First-principles data

- B1 PbS, -1.2% [001] uniaxial strain: revPBE (remark: doubtful: the differences between the cells may be largely numerical noise or rounding; without LO-TO splitting) ω_max(Γ) 76 1/cm; vs experiment: unstrained PbS (Fm-3m): highest zone-centre phonon = 65 cm⁻¹ (at 300 K)
- SnPtSe4, 2D sheet, +1% in-plane biaxial strain: PET-MAD-S 1.6 (machine-learned potential) (remark: without LO-TO splitting) ω_max(Γ) 221 1/cm
- Pt2Co2SiPd3 (No. 6): PET-OMat-S (machine-learned potential) (remark: without LO-TO splitting) ω_max(Γ) 244 1/cm
- zinc-blende GaP, (001) plane strained biaxially by -1%: PBE (remark: without LO-TO splitting) ω_max(Γ) 349 1/cm; vs experiment: unstrained GaP (F-43m): highest zone-centre phonon = 366 cm⁻¹ (300 K, infrared reflectivity)
- ZrSi (Cmmm): PBE (remark: without LO-TO splitting) ω_max(Γ) 318 1/cm
- Fe3Co2Pd5 (No. 12): SevenNet-l3i5 (machine-learned potential) (remark: without LO-TO splitting) ω_max(Γ) 263 1/cm
- Ge2P2Te, 2D sheet, -1.2% in-plane biaxial strain: PBEsol (remark: without LO-TO splitting) ω_max(Γ) 379 1/cm
- SrAl2NbO6 (No. 164): MACE-MPA-0 (machine-learned potential) (remark: without LO-TO splitting) ω_max(Γ) 921 1/cm
- NaBiTe2 (No. 43): MACE-MPA-0 (machine-learned potential) (remark: without LO-TO splitting) ω_max(Γ) 118 1/cm
- NaLiFe4O6 (No. 164): MACE-MPA-0 (machine-learned potential) (remark: without LO-TO splitting) ω_max(Γ) 494 1/cm
- AgInAsCl (No. 156), +2% biaxial strain parallel to (0001), zero out-of-plane strain: r2SCAN (remark: without LO-TO splitting) ω_max(Γ) 222 1/cm
- brookite TiO2 (Pbca), +1.5% biaxial strain in the (100) plane: GFN1-xTB (tight binding) (remark: without LO-TO splitting) ω_max(Γ) 716 1/cm; vs experiment: unstrained TiO2 (rutile, P42/mnm): highest zone-centre phonon = 826 cm⁻¹ (single crystal, B2g mode)
- tetragonal CsO2, under 4 GPa: r2SCAN (remark: without LO-TO splitting) ω_max(Γ) 1209 1/cm; vs experiment: CsO2 (I4/mmm) at ambient pressure: highest zone-centre phonon = 1136 cm⁻¹ (single crystal, Raman)
- RbLuO2 (No. 166): PET-MAD-S 1.6+D3(BJ) (machine-learned potential) (remark: without LO-TO splitting) ω_max(Γ) 472 1/cm
- beta-quartz GeO2 (No. 180): PBE (remark: without LO-TO splitting) ω_max(Γ) 974 1/cm; vs experiment: GeO2 (rutile, P42/mnm): highest zone-centre phonon = 870 cm⁻¹ (single crystal, nonpolarized backscattering Raman)
- YbSi (Cmcm), -0.8% uniaxial strain along [100]: r2SCAN (remark: without LO-TO splitting) ω_max(Γ) 392 1/cm
- Pb3Ti2SnO9 (No. 8): MACE-MPA-0 (machine-learned potential) (remark: without LO-TO splitting) ω_max(Γ) 794 1/cm
- CaMg2Sb2 (No. 164): PBE (remark: without LO-TO splitting) ω_max(Γ) 241 1/cm
- SnSiO4 (No. 65), (001) plane strained biaxially by +2.4%: PBE (remark: without LO-TO splitting) ω_max(Γ) 762 1/cm
- wurtzite CdSe, +1.5% [11-20] uniaxial strain: LDA (remark: without LO-TO splitting) ω_max(Γ) 192 1/cm
- YHfCoNi (Pmc21): SevenNet-0 (machine-learned potential) (remark: without LO-TO splitting) ω_max(Γ) 207 1/cm
- VF2 (P42/mnm), +1% biaxial strain in the (001) plane, other dimensions held: PBEsol (remark: without LO-TO splitting) ω_max(Γ) 452 1/cm
- CaCuP (No. 194), +3% [0001] uniaxial strain: PET-OMAD-S (machine-learned potential) (remark: without LO-TO splitting) ω_max(Γ) 304 1/cm
- alpha-Co, (0001) plane strained biaxially by +1.6%: MEAM (force field) (remark: without LO-TO splitting) ω_max(Γ) 268 1/cm